First-principles data

Calculations on BiAgCs2Br6 double perovskite with HSE06@PBE yield a computed E_g of 2.05 eV. As measured, BiAgCs2Br6 (Fm-3m) has a band gap of 2.1 eV (cubic double perovskite (elpasolite), powder, diffuse reflectance UV-vis).

With rev-vdW-DF2, we obtain for Ge3Br2I4 [P-3m1] an electron effective mass m* of 0.48 m₀.